First-principles data

Calculations on C8H18N2O4 (#12) (under an applied pressure of 2 GPa) with HSE06+D3(BJ) yield a minimum optical phonon frequency ω_min at the Γ point (imaginary modes negative) of -121.2 1/cm. Calculations on PdAg2O2 (#71) (-2% isotropic strain within the (010) plane) with r2SCAN yield a minimum optical phonon frequency ω_min at the Γ point (imaginary modes negative) of 31.57 1/cm. Calculations on VTa2O6 (#136) with r2SCAN (remark: not the ground state) yield a largest single-site spin moment (m_max) of 2.446 Bohr magnetons. Calculations on Ga2IrBa (#166) with r2SCAN yield a theoretical density of 8.208 g/cc, an avg. NN distance rNN of 2.773 Å, an a-axis lattice constant of 4.303 Å, a c of 17.75 Å and a minimum Ir–neighbor distance d_min of 2.550 Å. Calculations on C14H4I6N4 (#2) with r²SCAN+D3(BJ) (remark: doubtful) yield an average electron effective mass of 5.11 mₑ. Calculations on NaNbO2 (P-6m2) with PBEsol yield a theoretical Eg (direct) of 1.787 eV. With LDA, we obtain for NaCuHgSiS4 (I-4) an average electron effective mass of 0.18 mₑ. Calculations on beta-V2O5 (#11) (uniaxial strain ∥ [010]: +2%) with rev-vdW-DF2 (remark: doubtful: the result may have an error that comes from the set-up or the analysis) yield an average electron effective mass of 1.08 mₑ. Calculations on Co3Y (#166) with SevenNet-l3i5 (machine-learned potential) yield an atomic volume of 14.5 Å³ per atom. In the lab, Co3Y (R-3m) shows a volume of 14.77 Å³/atom (diffraction). Calculations on In3Ru (#136) with B3PW91 yield a theoretical electronic band gap of 1.03 eV. Calculations on Co5Ti (#216) with LAK (remark: doubtful) yield an average DOS within approximately ±0.2 eV of the Fermi level of 0.952 states/eV per atom, a spin polarization around the Fermi energy of -43.23 % and a largest single-site spin moment (m_max) of 2.004 Bohr magnetons. With r2SCAN, we obtain for TaGe (#71) a formation energy from the elements of -0.24 eV/atom.